First-principles data

Q: What does SOGGA give for Ti₃V₂N₄ in C2/m, No. 12 (P = 8 GPa)?
A: The volume is 9.5 Å³/atom.

Q: What does HSE give for Sc₂LiAgTe₄ in Ima2, No. 46?
A: The volume is 26.7 Å³/atom.

Task: estimate the vdW-DF-C09 result for In6P4SbAs in C222.
Answer: volume 27.9 Å³/atom

Task: estimate the rigid-ion Morse (force field) result for α-quartz SiO2 in P3121.
Answer: volume 12.7 Å³/atom
Experimentally, it has a volume of 12.55 Å³/atom (diffraction).

Q: What does r²SCAN give for CoPt₂Pd in P4/mmm, No. 123?
A: The volume is 14.3 Å³/atom.

Task: estimate the vdW-DF-cx result for BaSrRhH₅ in Imm2, No. 44 ([100] axis strained uniaxially by +1.2%).
Answer: volume 14.6 Å³/atom

Task: estimate the GGA-PBEsol result for PdPtNi₂Si₄ in P1, No. 1 (P1 chemical order, 67% hetero-pairs).
Answer: volume 13.3 Å³/atom

Task: estimate the mBEEF result for Ca₄TiSiO₈ in Cmmm, No. 65.
Answer: volume 11.6 Å³/atom

Task: estimate the TM result for TaIrCo₆ in P4/mmm, No. 123 (remark: doubtful).
Answer: volume 11.6 Å³/atom

Q: What does GGA-PBEsol give for TcCuF₆ in R3̄, No. 148 (biaxially strained by -0.75% in the (0001) plane)?
A: The volume is 12.2 Å³/atom.

Q: What does r²SCAN give for V₃MnGa₂C₂ in P6̄m2, No. 187?
A: The volume is 11.8 Å³/atom.

Task: estimate the GGA-PBEsol result for HfTiNi₂Ge₄ in P4mm, No. 99.
Answer: volume 14.8 Å³/atom